Within r2SCAN meta-GGA, the neutral point defect As_Ga in rhombohedral InGaNAs (No. 160) (28-atom cell) is found to have a density of states within about 0.4 eV of the Fermi level of 0.143 states/eV per atom.
Within DFT (PBE), the neutral point defect V_P (site 2 of 2) in monoclinic B3N2P (No. 8) (36-atom cell, from the pure elements) is found to have a formation energy of 2.13 eV.
Within MACE-MPA-0 (machine-learned potential), MgTa2O6 (P42/mnm) is found to have a volume of 11.8 Å³/atom. Experimentally, it has a volume of 11.38 Å³/atom (diffraction).
Within HSE06 hybrid DFT, a (11-20) slab of trigonal ordered CuIn0.5Al0.5O2 (No. 164) (7.7 Å film) is found to have a calculated smallest direct gap of 1.553 eV.
Within DFT-LDA, the (100) surface of Li2AgAlN2 (Pmn21) (4.8 Å film) (remark: doubtful: it includes the strain energy of another functional's geometry) is found to have a surface energy of 1.47 J/m2.
monoclinic BiSbSe2I2 (No. 11) was studied in PET-OMat-S+D3(BJ) (machine-learned potential), where its lowest optical phonon at the zone centre (negative if imaginary) equals 24.34 cm⁻¹.
Within DFT (PBEsol), the point defect Mn_Ti in rhombohedral TiNbH4 (No. 166) (1 in 4) is found to have a density of states within about 0.4 eV of the Fermi level of 0.345 states/eV per atom, a spin polarisation near the Fermi level of -16.89 %, a net spin moment of the cell of 1.024 μB and a largest spin moment on one atom of 1.395 μB.
The neutral point defect V_Al (site 2 of 3) in orthorhombic MgAl2 (No. 65) (36-atom cell) was studied in r2SCAN meta-GGA, where its mean outward shift of the defect site's first shell of neighbours equals -0.020 Å and its largest shift of a host atom equals 0.179 Å.
The point defect Bi_Pb (site 2 of 2) in tetragonal ordered PbZr0.5Ti0.5O3 (No. 99) (1 in 8) was studied in DFT-LDA (remark: doubtful), where its net spin moment of the cell equals 0.001 μB and its largest spin moment on one atom equals 0.000 μB.
Within DFT (PBEsol), rhombohedral MgLu2 (No. 155) is found to have a density of states within about 0.4 eV of the Fermi level of 1.250 states/eV per atom.
Within PW91, a (100) slab of β-Ga2O3 (18.2 Å film) is found to have an electron affinity of 5.11 eV. As measured, it has an electron affinity of 4 eV (single crystal, (100) face, photoemission spectroscopy).
Within PET-OMAD-S (machine-learned potential), a (10-10) slab of trigonal ZrTi2N3 (No. 164) (8.0 Å film) is found to have a surface energy of 2.96 J/m2.
Within DFT (PBEsol), a (010) slab of monoclinic AlIn5As6 (No. 8) (6.4 Å film) is found to have a surface energy of 0.60 J/m2.
The point defect F_C in a sheet of C (1 in 32) was studied in DFT-LDA, where its work function equals 5.10 eV.
Within PBEsol+U, a (010) slab of monoclinic ScCu2InO4 (No. 12) (8.1 Å film) is found to have an electron affinity of 3.56 eV.
A (010) slab of orthorhombic CoNiGeSi (No. 31) (5.3 Å film) was studied in DFT-LDA, where its density of states within about 0.2 eV of the Fermi level equals 1.059 states/eV per atom.